{"compound": "ScMnPt₂", "space_group": "Pmmm, No. 47", "method": "DFT-r2SCAN", "mean atomic volume [Å3/atom]": 16.3}
{"compound": "Sc₃Ag₄Ga₂", "space_group": "C2/m, No. 12", "method": "DFT-r2SCAN", "mean atomic volume [Å3/atom]": 18.7}
{"compound": "WPd₄Au", "space_group": "Pmmm, No. 47", "method": "DFT-r2SCAN", "mean atomic volume [Å3/atom]": 15.3}
{"compound": "C₆H₁₆In₂N₂Se₅", "space_group": "C2/c, No. 15", "method": "r2SCAN+rVV10", "mean atomic volume [Å3/atom]": 12.8, "lab value": "volume 13.12 Å³/atom (293 K, diffraction)"}
{"compound": "calcium tellurate", "space_group": "P2₁/c, No. 14", "method": "DFT-r2SCAN", "mean atomic volume [Å3/atom]": 12.9, "lab value": "CaTeO4 (Pna21): volume 16.87 Å³/atom (293 K, diffraction)"}
{"compound": "Cu₂Ag₂Au₃Zn₄", "space_group": "P-3m1, No. 164", "method": "DFT-r2SCAN", "mean atomic volume [Å3/atom]": 15.6}
{"compound": "Sc6Ge2SbS3", "space_group": "C2/m", "method": "DFT-r2SCAN", "mean atomic volume [Å3/atom]": 20.2}
{"compound": "BaNiSi2", "space_group": "R-3m", "method": "DFT-r2SCAN", "mean atomic volume [Å3/atom]": 20.6}
{"compound": "Sr₈PdIn₂", "space_group": "C2/m, No. 12", "method": "DFT-r2SCAN", "mean atomic volume [Å3/atom]": 39.2}
{"compound": "CaScPt₂Al", "space_group": "I-4m2, No. 119", "method": "DFT-r2SCAN", "mean atomic volume [Å3/atom]": 20.4}
{"compound": "BaSr₄Mg", "space_group": "P4/mmm, No. 123", "method": "DFT-r2SCAN", "mean atomic volume [Å3/atom]": 51.9}
{"compound": "Rh6IrPt5", "space_group": "Immm", "method": "DFT-r2SCAN", "mean atomic volume [Å3/atom]": 14.4}
{"compound": "CsLiHgCl₄", "space_group": "P2₁/m, No. 11", "method": "r2SCAN+rVV10", "mean atomic volume [Å3/atom]": 28.3}
{"compound": "Mn₂PdPt₅", "space_group": "Pbam, No. 55", "method": "DFT-r2SCAN", "mean atomic volume [Å3/atom]": 14.9}
{"compound": "Y₅Sn₃", "space_group": "I4/mcm, No. 140", "method": "DFT-r2SCAN", "mean atomic volume [Å3/atom]": 28.3, "lab value": "Y5Sn3 (P63/mcm): volume 28.03 Å³/atom (diffraction)"}
{"compound": "Ni₂Mn₃Sb(PO₄)₆", "space_group": "P1, No. 1", "method": "r2SCAN+U", "mean atomic volume [Å3/atom]": 12.1}
{"compound": "Pb₂InNpCl₈", "space_group": "P2/m, No. 10", "method": "r2SCAN+U", "mean atomic volume [Å3/atom]": 33.4}
{"compound": "FrMnInF₆", "space_group": "Imma, No. 74", "method": "r2SCAN+U", "mean atomic volume [Å3/atom]": 18.4}
{"compound": "Fe₃Rh₂", "space_group": "I4/mmm, No. 139", "method": "DFT-r2SCAN", "mean atomic volume [Å3/atom]": 13.1}
{"compound": "C2H8N10O4", "space_group": "P21/c", "method": "r2SCAN+rVV10", "mean atomic volume [Å3/atom]": 8.2, "lab value": "volume 8.53 Å³/atom (173 K, diffraction)"}
{"compound": "SnGeS₂", "space_group": "Pmc2₁, No. 26", "method": "r2SCAN+rVV10", "mean atomic volume [Å3/atom]": 22.7}
{"compound": "CmTc₂O₈", "space_group": "P-3m1, No. 164", "method": "r2SCAN+rVV10", "mean atomic volume [Å3/atom]": 15.2}
{"compound": "NaHP₂O₆", "space_group": "C2/c, No. 15", "method": "DFT-r2SCAN", "mean atomic volume [Å3/atom]": 13.5}
{"compound": "LaIr₂Ge₄", "space_group": "Pnma, No. 62", "method": "DFT-r2SCAN", "mean atomic volume [Å3/atom]": 18.0}
{"compound": "La₂AuSb₄", "space_group": "P-4m2, No. 115", "method": "r2SCAN+rVV10", "mean atomic volume [Å3/atom]": 28.8}
{"compound": "Sr₂CeOsO₆", "space_group": "P2₁/c, No. 14", "method": "DFT-r2SCAN", "mean atomic volume [Å3/atom]": 14.2}
{"compound": "C₂₆H₁₈Br₂N₂Ni", "space_group": "P-1, No. 2", "method": "r2SCAN+rVV10", "mean atomic volume [Å3/atom]": 11.0}
{"compound": "CaNi₂O₄", "space_group": "Pnma, No. 62", "method": "r2SCAN+U", "mean atomic volume [Å3/atom]": 9.9}
{"compound": "Ca3Pa2PuN6", "space_group": "C2/m", "method": "DFT-r2SCAN", "mean atomic volume [Å3/atom]": 15.5}
{"compound": "SrPd2Sn", "space_group": "Pnma", "method": "DFT-r2SCAN", "mean atomic volume [Å3/atom]": 22.7}
{"compound": "Fr₄Sr₃F₁₀", "space_group": "I4/mmm, No. 139", "method": "DFT-r2SCAN", "mean atomic volume [Å3/atom]": 23.1}
{"compound": "sodium beryllate", "space_group": "P2₁/c, No. 14", "method": "DFT-r2SCAN", "mean atomic volume [Å3/atom]": 11.6, "lab value": "Na2BeO2 (P21): volume 11.89 Å³/atom (diffraction)"}